DFT results

Formula	Space group	System	Method	Remark	Result	experimental value
triclinic Li$_{4}$WO$_{5}$	#2	-	EV93	-	computed widest band gap in the vicinity of the Fermi level 3.797 eV; computed energy separation between the highest filled and lowest empty states 3.797 eV	optical gap 4.12 eV (powder, absorption onset in UV-Vis diffuse reflectance)
tetragonal VSiSb (1 0 0)	#129	8.8 Å thick	PBEsol	-	computed energy gap 0.00 eV	-
trigonal Ba$_{2}$Ag	#157	neutral $\mathrm{Va_{Ba}}$ (11-fold site), Ba-rich case, periodic cell with 27 atoms	HSE06	doubtful: it includes the strain energy of another functional's geometry	ΔE$_{f}$ 0.19 eV	-
trigonal In$_{5}$GaAs$_{4}$Sb$_{2}$	#156	$\mathrm{Si_{As}}$ (site 1 of 4), 1 out of 12	BEEF-vdW	doubtful: it includes the strain energy of another functional's geometry	ΔE$_{sub}$ 1.34 eV	-
monoclinic ordered Ba$_{0.5}$Sr$_{0.5}$GaF$_{5}$	#5	-	PBEsol	-	mixing energy relative to SrGaF$_{5}$ and BaGaF$_{5}$ in the C2/c structure 2.740 meV atom⁻¹	-
orthorhombic PdPt$_{3}$Cu$_{2}$Al$_{2}$	#42	-	r2SCAN	-	speed of sound (shear waves, polycrystal) 2.428 km s⁻¹; Debye characteristic temperature from elastic data 338.7 K	-
K3Ag3Sb2	R-3m	-	r2SCAN	-	formation energy -0.43 eV per atom	-
tetragonal VPt$_{7}$	#139	-	PBEsol	-	formation energy -0.27 eV per atom	-
orthorhombic YWN$_{3}$ (0 1 0)	#26	11.8 Å thick	LDA	-	EA 3.99 eV	-
tetragonal Ti$_{3}$TaIn$_{2}$ (1 1 0)	#123	9.3 Å thick	OFR2	doubtful: it includes the strain energy of another functional's geometry	E$_{surf}$ 1.79 J/m²	-
orthorhombic ordered Ga$_{0.6}$Al$_{0.4}$As$_{0.6}$Sb$_{0.4}$	#44	neutral $\mathrm{Va_{As}}$ (next to 4 Al), simulation box of 30 atoms	HSE06	-	computed widest band gap in the vicinity of the Fermi level 0.565 eV; computed energy separation between the highest filled and lowest empty states 0.000 eV	-
orthorhombic Ca$_{2}$RuIrSn$_{4}$	#38	$\mathrm{Ag_{Ir}}$, 1 out of 4	PBEsol	-	N(E) within ~0.4 eV of E$_{F}$ 0.455 states/eV per atom	-
ZrTi6Sn4	R-3m	-	PBEsol	-	N(E) within ~0.4 eV of E$_{F}$ 1.042 states/eV per atom	-
trigonal LiZrMn$_{2}$Se$_{6}$	#164	neutral $\mathrm{Va_{Se}}$ (next to 3 Mn), 30-atom simulation cell, with respect to the elemental phases	SevenNet-l3i5 (machine-learned potential)	doubtful: it includes the strain energy of another functional's geometry	ΔE$_{f}$ 1.26 eV	-
tetragonal MgSO$_{4}$ (1 1 0)	#141	7.0 Å thick	PBEsol	-	ionization energy 7.90 eV	-
YTlSeTe	P-6m2	(11-20) surface, 6.3 Å film	HSEsol	-	computed energy gap 1.98 eV	-
hexagonal ordered W$_{0.75}$Mo$_{0.25}$S$_{1.5}$Se$_{0.5}$	#187	neutral $\mathrm{Va_{S}}$ (site 3 of 3), 36-atom simulation cell, with respect to the elemental phases	PET-OMat-S (machine-learned potential)	doubtful: it includes the strain energy of another functional's geometry	ΔE$_{f}$ 2.83 eV	-
monoclinic Sr$_{2}$IrGa$_{2}$	#12	neutral $\mathrm{Va_{Sr}}$ (next to 5 Ga and 3 Ir), 30-atom simulation cell, with respect to the elemental phases	r²SCAN+SOC	doubtful: it includes the strain energy of another functional's geometry	ΔE$_{f}$ 2.37 eV	-
orthorhombic ordered Ta$_{0.5}$Nb$_{0.5}$Ru$_{2}$Co	#25	$\mathrm{Pb_{Ta}}$, 1 out of 4	r2SCAN	-	N(E) within ~0.4 eV of E$_{F}$ 1.086 states/eV per atom	-
monoclinic CsInBr$_{2}$ (0 0 1)	#15	10.0 Å thick	PBEsol	-	ionization energy 4.40 eV	-
Na2RuF6	P-31m	Mg at the Na position, site fraction 1/6	HSE06	-	N(E) within ~0.4 eV of E$_{F}$ 0.154 states/eV per atom; spin polarisation near the Fermi level -100 %; total spin moment per cell 5 μ_B; maximum spin magnetic moment on a single atom 1.154 μ_B	-
tetragonal ordered Ag$_{2}$Te$_{0.5}$Se$_{2.5}$ (1 1 0)	#87	12.3 Å thick	r2SCAN	-	E$_{surf}$ 0.41 J/m²	-
trigonal NaSrCuF$_{6}$	#149	neutral $\mathrm{Ar_{i}}$, simulation box of 27 atoms	PBEsol	-	total spin moment per cell 6 μ_B; maximum spin magnetic moment on a single atom 1.122 μ_B	-
monoclinic Ir$_{5}$RhCo$_{8}$	#5	-	HSE06	-	magnetization M 1.32 μ_B/atom	-